First-principles data

Compound & Symmetry & System & Functional & Remark & Result & lab value \\
\hline
PbGeSi2O8 & Immm & - & TASK & - & theoretical smallest valence-to-conduction band gap at the same k-point 2.840 eV & - \\
rhombohedral BaTiO3 & R3m & +1.6% biaxial strain in the (11-20) plane & LDA & - & theoretical smallest valence-to-conduction band gap at the same k-point 2.557 eV & unstrained BaTiO3 (tetragonal, P4mm): smallest direct gap = 3.13 eV (single crystal, 298 K, from k^2 extrapolation, optical absorption edge) \\
AuTlI$_2$ & C2/m & ε_[001] = -1%, uniaxial & HSE06 & - & theoretical smallest valence-to-conduction band gap at the same k-point 2.979 eV & - \\
ZnCdS$_2$ & P$\bar{4}$m2 & uniaxially strained by +1.6% along [001], zero transverse strain & DSH & - & theoretical smallest valence-to-conduction band gap at the same k-point 2.880 eV & - \\
HgCd$_5$Se$_4$Te$_2$ & P3m1 & uniaxially strained by +4.5% along [11$\bar{2}$0], zero transverse strain & M06-2X & - & theoretical smallest valence-to-conduction band gap at the same k-point 2.812 eV & - \\
Zr$_3$S$_3$Se$_2$Te & Cm & +1.5% (001) biaxial strain & rVV10 & doubtful: the gap is so narrow that the bands may be crossed or inverted & theoretical smallest valence-to-conduction band gap at the same k-point 0.353 eV & - \\
MgGeF$_4$ & Amm2 & - & HSE06 & - & theoretical smallest valence-to-conduction band gap at the same k-point 5.878 eV & - \\
Mg3CdSSeTe2 & Cm & - & HSE06 & - & theoretical smallest valence-to-conduction band gap at the same k-point 2.382 eV & - \\
ZnMg$_3$S$_4$ & Cmmm & - & r2SCAN & - & theoretical smallest valence-to-conduction band gap at the same k-point 1.995 eV & - \\
ZrPbO$_3$ & P2$_1$/m & under 16 GPa & TASK & - & theoretical smallest valence-to-conduction band gap at the same k-point 4.043 eV & - \\
In3Al3Sb2As4 & P3m1 & - & HSE06 & - & theoretical smallest valence-to-conduction band gap at the same k-point 0.823 eV; hole effective mass (harmonic mean over directions) 0.186 m₀; shear modulus (VRH average) 32.71 GPa; Young's modulus E in the Hill approximation 82.96 GPa; elastic stiffness constant C$_{11}$ 108.8 GPa; elastic stiffness constant C$_{12}$ 37.71 GPa & - \\
NaTlTeBr$_4$Cl$_2$ & C2 & - & HSE06 & - & theoretical smallest valence-to-conduction band gap at the same k-point 3.180 eV & - \\
MgLi$_2$GeTe$_4$ & I$\bar{4}$ & +2% (001) biaxial strain & r²SCANh & - & theoretical smallest valence-to-conduction band gap at the same k-point 2.188 eV & - \\
Zn$_2$NaRbP$_2$ & P$\bar{3}$m1 & - & GW (G₀W₀@HSE06) & - & theoretical smallest valence-to-conduction band gap at the same k-point 1.847 eV & - \\
Al$_3$Sc$_2$GaN$_6$ & P3m1 & - & TASK & - & theoretical smallest valence-to-conduction band gap at the same k-point 2.248 eV & - \\
BaMgB2O5 & C2 & -0.5% biaxial strain in the (100) plane & PBEsol & - & theoretical smallest valence-to-conduction band gap at the same k-point 4.724 eV & - \\
Bi$_2$AuK$_5$ & R$\bar{3}$m & - & TPSSh & - & theoretical smallest valence-to-conduction band gap at the same k-point 1.020 eV & - \\
BaCsCO$_3$F & P$\bar{6}$m2 & - & PBE0 & - & theoretical smallest valence-to-conduction band gap at the same k-point 6.665 eV & - \\
AuCs$_3$Br$_2$ & I4/mmm & - & LDA & - & theoretical smallest valence-to-conduction band gap at the same k-point 2.705 eV & - \\
BiCdRbF$_6$ & P312 & at the lattice parameters of RbHgBiF$_6$ & PBEsol & - & theoretical smallest valence-to-conduction band gap at the same k-point 4.654 eV & - \\
AgKO$_2$ & C2/c & +0.5% (001) biaxial strain & TASK & - & theoretical smallest valence-to-conduction band gap at the same k-point 1.913 eV & - \\
ZnBe4S2Se3 & Imm2 & - & PBE0-1/3 & - & theoretical smallest valence-to-conduction band gap at the same k-point 4.654 eV & - \\
WBi$_6$O$_{12}$ & R$\bar{3}$ & sheared by +4.5% between the [1$\bar{1}$00] and [11$\bar{2}$0] axes & r2SCAN & - & theoretical smallest valence-to-conduction band gap at the same k-point 2.924 eV & - \\
KGaSi & P-6m2 & - & LDA & doubtful: the gap is so narrow that the bands may be crossed or inverted & theoretical smallest valence-to-conduction band gap at the same k-point 0.593 eV & - \\
Rb2Na2HgAs2 & R-3m & - & DD-r²SCANH & - & theoretical smallest valence-to-conduction band gap at the same k-point 1.791 eV & - \\
AgLi$_4$Cl$_5$ & R3m & uniaxially strained by +2% along [1$\bar{1}$00], zero transverse strain & HSE06 & - & theoretical smallest valence-to-conduction band gap at the same k-point 4.202 eV & - \\
Cu$_2$ZnCl$_4$ & I$\bar{4}$2m & under 16 GPa & LDA & - & theoretical smallest valence-to-conduction band gap at the same k-point 1.745 eV & - \\
cadmoselite (CdSe) & - & +2% (10$\bar{1}$0) biaxial strain & B1WC & - & theoretical smallest valence-to-conduction band gap at the same k-point 1.300 eV & unstrained CdSe (α, P63mc): band gap = 1.74 eV (298 K) \\
HfRb$_2$IBr$_5$ & I4mm & sheared by +1.5% between the [110] and [001] axes & r2SCAN & - & theoretical smallest valence-to-conduction band gap at the same k-point 3.107 eV & - \\
vacancy-ordered double perovskite ZrCs$_2$Br$_6$ & Fm$\bar{3}$m & - & LDA & - & theoretical smallest valence-to-conduction band gap at the same k-point 2.685 eV & ZrCs2Br6 (Fm-3m): optical gap = 3.76 eV (nanostructure, UV-visible absorption onset) \\
KRbNaBiF6 & F-43m & on the lattice of KRbNaInF6 & PBEsol+D3(BJ)-ATM & - & theoretical smallest valence-to-conduction band gap at the same k-point 5.017 eV & - \\
Hf$_2$Hg$_3$Cs$_2$S$_8$ & P$\bar{1}$ & - & HSE06 & - & theoretical smallest valence-to-conduction band gap at the same k-point 3.088 eV & - \\